Within DFT (PBE), Cr3Si (Pm-3n) is found to have a volume of 11.5 Å³ per atom. Experiment gives it a volume of 11.81 Å³/atom (diffraction).

Sr2ZrHfO6 (Amm2) was studied in DFT (PBEsol), where its volume equals 14.0 Å³ per atom.